{"compound": "CoCr2", "space_group": "Fd-3m", "system": "-0.5% biaxial strain in the (111) plane", "method": "mBEEF", "calculated Eg [eV]": 0.00}
{"compound": "YNa2AgCl6", "space_group": "R3", "system": "on the lattice of KNa2YCl6", "method": "SOGGA11-X", "calculated Eg [eV]": 7.09}
{"compound": "Al2STeSe", "space_group": "Cc", "method": "r2SCAN0", "calculated Eg [eV]": 4.31}
{"compound": "anatase TiO2", "space_group": "I41/amd", "experimental value": "band gap = 3.4 eV", "method": "r2SCAN0", "calculated Eg [eV]": 4.70}
{"compound": "RbCs2PF6", "space_group": "Fm-3m", "method": "DFT-HSE06", "calculated Eg [eV]": 5.15}
{"compound": "B20 CoSi", "method": "vdW-DF2", "calculated Eg [eV]": 0.00}
{"compound": "Ir2Sc3Hf", "space_group": "Fmm2", "method": "DFT-HSE06", "calculated Eg [eV]": 0.00}
{"compound": "NiTiSi4", "space_group": "P4/mmm", "system": "+1.6% biaxial strain in the (100) plane, other dimensions held", "method": "DFT-r2SCAN", "calculated Eg [eV]": 0.00}
{"compound": "KLiHgS2", "space_group": "I-4m2", "method": "B1WC", "calculated Eg [eV]": 1.97}
{"compound": "Na2SnF6", "space_group": "P-31m", "method": "AM05", "calculated Eg [eV]": 5.40}
{"compound": "CrMo2VO6", "space_group": "R3", "system": "at 6 GPa", "method": "HSE12s", "calculated Eg [eV]": 0.00}
{"compound": "SnInS3", "space_group": "P-31m", "method": "HSE06+D3(BJ)", "calculated Eg [eV]": 0.99}
{"compound": "FeIr3", "space_group": "P4/mmm", "system": "+3.6% biaxial strain in the (110) plane, other dimensions held", "method": "AM05", "calculated Eg [eV]": 0.00}
{"compound": "Nb2Ta2GeSi", "space_group": "P4mm", "method": "DFT-PBEsol", "calculated Eg [eV]": 0.00}
{"compound": "Al2Sr3As3P", "space_group": "C2", "method": "DFT-HSE06", "calculated Eg [eV]": 1.87}
{"compound": "ScLuGe2O7", "space_group": "C2", "method": "r2SCAN0", "calculated Eg [eV]": 7.06}